Calculated properties

Calculations on Nb2HgC [P63/mmc, hexagonal] (NM calculation) with DFT-r2SCAN yield a V/N of 16 A^3/atom. Calculations on Mg2HF3 [C2/m] with DFT-HSE06 yield a V/N of 13 A^3/atom. Calculations on MnFe2O4 [I-4, tetragonal] with r2SCAN+U yield a V/N of 14 A^3/atom. Measurements on MnFe2O4 (Fd-3m) find a volume of 10.96 Å³/atom (diffraction). With DFT-r2SCAN, we obtain for Pd2Sb [P-62m, hexagonal] a V/N of 17 A^3/atom. With r2SCAN+rVV10, we obtain for K3As7 [P1] a V/N of 33 A^3/atom. Calculations on Ca4AsBr5 [C2/m, monoclinic] with HSEsol yield a V/N of 31 A^3/atom. Calculations on GdIn3 [Pm-3m, cubic] with DFT-r2SCAN yield a V/N of 25 A^3/atom. Calculations on KIr2As2 [I4/mmm, tetragonal] with DFT-r2SCAN yield a V/N of 22 A^3/atom. With r2SCAN+D4, we obtain for (C2H6SBr)2(TeBr6) [P21/c, monoclinic] a V/N of 19 A^3/atom. With r2SCAN0, we obtain for LiMgCl3 [C2/m, monoclinic] a V/N of 20 A^3/atom. With DFT-r2SCAN, we obtain for Tm2Pd2In [P4/mbm, tetragonal] a V/N of 21 A^3/atom. With r2SCAN+U, we obtain for Lu2VMoO7 [Imma, orthorhombic] a V/N of 12 A^3/atom.